First-principles data

compound  symmetry  functional  result  lab value
Ti2ClF5  C2/m  r2SCAN+rVV10  shear modulus 20 GPa; Young's modulus 49 GPa  -
orthorhombic Cu₂SiS₃  No. 36  HSE06  calculated band gap 2.39 eV  Cu2SiS3 (Cc): band gap = 2.56 eV (powder)
AcMnSi  P63/mmc  r²SCAN  net magnetic moment 0.00 μB per atom  -
monoclinic ordered LiBa₀.₅Ca₀.₅N  No. 11  r²SCAN  calculated band gap 1.51 eV  -
monoclinic LiAlO₂ (lithium aluminate)  No. 12  r²SCAN  formation energy -2.95 eV per atom  LiAlO2 (phase not stated): formation enthalpy = -1190 kJ/mol (298 K)
tetragonal CsLu₂O₃(OH)  No. 107  HSE06  calculated band gap 4.18 eV  -
rhombohedral NiWF₆  No. 148  r2SCAN+U  volume 12.8 Å³ per atom  -
orthorhombic Cu₂AuSn  No. 59  r²SCAN  density 11.70 g/cm³; energy above competing phases 74 meV/atom; cohesive energy 3.61 eV/atom; states at Fermi level 0.26 per eV per atom  -
monoclinic CsGaTe₃  No. 14  HSE06  calculated band gap 2.02 eV  -
trigonal CaBiO₃  No. 143  r²SCAN  formation energy -1.95 eV per atom  -
orthorhombic ZrVB₄  No. 65  r²SCAN  density 5.54 g/cm³; energy above competing phases 85 meV/atom; cohesive energy 6.69 eV/atom; states at Fermi level 0.24 per eV per atom  -
monoclinic CaBeVN₃  No. 4  derived from the RPA on formation and cohesion (on PBEsol's orbitals)  formation energy per N atom by the RPA -2.07 eV  -
orthorhombic AgBiS₂ (silver bismuth sulfide)  No. 58  r2SCAN+D4  density 6.76 g/cm³; energy above competing phases 37 meV/atom  AgBiS2 (room-temperature phase, hexagonal, P-3m1): density = 6.94 g/cm³ (298 K, X-ray)
Ba4Fe3O7  Immm  r2SCAN+U  calculated least direct gap 1.24 eV  -
rhombohedral SrPb₄S₅  No. 166  HSE06  calculated band gap 1.26 eV  -
monoclinic ordered LaGa₀.₅Al₀.₅O₃  No. 14  HSE06  calculated least direct gap 5.55 eV  -